First-principles data

r2SCAN+D3(BJ)-ATM run on IrGa4Al (I4/mcm), Li-for-Ga substitution (Li_Ga), 1 in 16 (remark: doubtful: it includes the strain energy of another functional's geometry) finished: substitution energy E_sub = -0.12 eV
r2SCAN+SOC run on (110)-oriented ordered Ta2W0.5Mo2.5 surface (P4/mmm), 4.5 Å film finished: WF = 4.58 eV
r2SCAN+D3(BJ) run on Sb2S2Te (R3m), 2D sheet, 2 layers finished: cleavage energy Ecl = 0.41 J/m^2
r²SCAN run on Au2AgZn (R-3m) finished: ΔEf = -0.10 eV atom⁻¹
HLE17 run on (001)-oriented NiCu surface (I41/amd), 15.7 Å film (remark: doubtful) finished: WF = 5.14 eV
r²SCAN run on Fe4As4TeSe3 (P1) finished: D_calc = 7.505 g/cm^3, ⟨dNN⟩ = 2.345 Å, lattice parameter a = 5.924 Å, cell length b = 5.999 Å, c lattice constant = 6.037 Å, average nearest-neighbor distance around Te (CN = 4) = 2.525 Å
HSE12 run on CrTiZrN3 (I4mm) finished: magnetization M = 0.48 Bohr magnetons per atom
HSE06 run on Ba2Sr7 (P-3m1), neutral vacancy on the Ba sublattice (V_Ba), 36-atom cell, Ba-rich (remark: doubtful: it includes the strain energy of another functional's geometry) finished: E_f = 0.73 eV
LDA run on Zr2Ti2Fe2As3 (Amm2) (remark: doubtful: it includes the strain energy of another functional's geometry) finished: ΔEf = -0.88 eV atom⁻¹
LDA run on (11-20)-oriented MAX-phase V2GaC surface, 4.4 Å film (remark: doubtful: it includes the strain energy of another functional's geometry) finished: surface energy σ = 2.88 J/m^2
r²SCAN run on (100)-oriented YAu3Ga2 surface (C2/m), 15.2 Å film finished: WF = 4.50 eV
mTASK run on IrB3 (P63/mmc), neutral vacancy on the B sublattice (V_B) (6-fold site), 32-atom cell finished: electronic DOS in a window of about ±0.4 eV centered on the Fermi energy = 0.316 states/eV per atom
HSE06 run on (010)-oriented BaCF surface (C2/m), 10.8 Å film finished: surface energy σ = 0.51 J/m^2
SevenNet-0+D3(BJ) (machine-learned potential) run on LaF2I (R-3m), neutral I vacancy, 32-atom cell, from the pure elements finished: E_f = 2.89 eV
rVV10 run on In2S3 (Cmc21) finished: atomic volume = 24.7 Å³ per atom; vs observed: In2S3 (R-3c): volume 21.83 Å³/atom (diffraction)
HISS run on (10-10)-oriented La3NiSn surface (P63/mmc), 12.8 Å film finished: electronic DOS in a window of about ±0.2 eV centered on the Fermi energy = 0.779 states/eV per atom
BEEF-vdW run on Sc4ZnN3 (P63/mmc), C-for-N substitution (C_N) (site 2 of 2), 5.56% C finished: electronic DOS in a window of about ±0.4 eV centered on the Fermi energy = 0.419 states/eV per atom
DD-r2SCANH run on Pb2CdS3 (P-3m1), Te-for-S substitution (Te_S) (next to 3 Cd and 3 Pb), 1 in 27 finished: computed largest energy gap near the Fermi level = 1.415 eV, computed electronic gap between occupied and empty levels = 1.415 eV
PBEsol run on (10-10)-oriented Rh2Ni surface (P-3m1), 6.8 Å film finished: surface energy σ = 2.65 J/m^2
r2SCAN+rVV10 run on TiMoNi2Al4 (Pmm2), Mn substituting for Mo, 1 in 4 finished: electronic DOS in a window of about ±0.4 eV centered on the Fermi energy = 0.590 states/eV per atom, degree of spin polarisation around EF = 7.92 %, total magnetization of the cell = 5.271 μB, maximum site-projected spin moment = 3.349 μB
HSE06 run on Pb3Sn2S5 (C2/m), (100) surface, 10.6 Å film finished: CBM depth below vacuum = 4.54 eV
HSE06 run on YAgTeSe (P2/m) finished: computed energy gap = 1.29 eV
PBEsol run on RuPt (P4/mmm) finished: electronic DOS in a window of about ±0.2 eV centered on the Fermi energy = 1.353 states/eV per atom, average Fermi velocity = 4.786 10⁵ m/s
r²SCAN run on MgO2 (Pa-3), B substituting for O, 1 in 32 finished: total magnetization of the cell = 1 μB, maximum site-projected spin moment = 0.141 μB